{"compound": "Bi2Sb2S3Se3", "space_group": "Cm", "method": "PBE+D3(BJ)", "average volume per atom [Å³/atom]": 26}
{"compound": "β-manganese pyrovanadate", "method": "PBE+U", "average volume per atom [Å³/atom]": 13, "observed": "volume = 12.85 Å³/atom (diffraction)"}
{"compound": "Al6Ga2Se5Te3", "space_group": "Pm, monoclinic", "method": "MACE-MPA-0+D3(BJ) (machine-learned potential)", "average volume per atom [Å³/atom]": 27}
{"compound": "vanadium(III) oxychloride (VOCl)", "space_group": "Pmmn, orthorhombic", "method": "DFT-LDA", "average volume per atom [Å³/atom]": 15, "observed": "volume = 16.44 Å³/atom (diffraction)"}
{"compound": "Si5Sn3", "space_group": "Cm, monoclinic", "method": "r2SCAN meta-GGA", "average volume per atom [Å³/atom]": 25}
{"compound": "Na2NbO6Ta", "space_group": "P4/mmm, tetragonal", "method": "SevenNet-0 (machine-learned potential)", "average volume per atom [Å³/atom]": 13}
{"compound": "Ge2NbTi", "space_group": "Cmmm, orthorhombic", "method": "PET-OMat-S (machine-learned potential)", "average volume per atom [Å³/atom]": 17}
{"compound": "AsGeHgN", "space_group": "P3m1, trigonal", "method": "DFT (PBE)", "average volume per atom [Å³/atom]": 21}
{"compound": "Cl4MgZn", "space_group": "Pc, monoclinic", "method": "DFT (PBEsol)", "average volume per atom [Å³/atom]": 27}
{"compound": "MgIn2", "space_group": "C2/m", "method": "PET-OMat-S (machine-learned potential)", "remark": "doubtful: it relaxed to a cell whose proportions differ from the given one's by over 8%", "average volume per atom [Å³/atom]": 25}
{"compound": "wurtzite gallium antimonide", "method": "PET-OMAD-S (machine-learned potential)", "average volume per atom [Å³/atom]": 28}
{"compound": "Al2InN4Sc", "space_group": "R-3m, rhombohedral", "method": "PET-MAD-S 1.6+D3(BJ) (machine-learned potential)", "average volume per atom [Å³/atom]": 10}
{"compound": "PtNiSi2", "space_group": "P4mm", "method": "PET-MAD-S 1.6 (machine-learned potential)", "average volume per atom [Å³/atom]": 13}
{"compound": "O4Sn3Zn", "space_group": "Cmmm, orthorhombic", "method": "SevenNet-l3i5 (machine-learned potential)", "remark": "doubtful: it relaxed to a cell whose proportions differ from the given one's by over 8%", "average volume per atom [Å³/atom]": 15}
{"compound": "Mn6MgInC2", "space_group": "Fm-3m", "method": "DFT (PBEsol)", "average volume per atom [Å³/atom]": 11}
{"compound": "LuOs4Sc", "space_group": "P63mc, hexagonal", "method": "PET-OMat-S (machine-learned potential)", "average volume per atom [Å³/atom]": 17}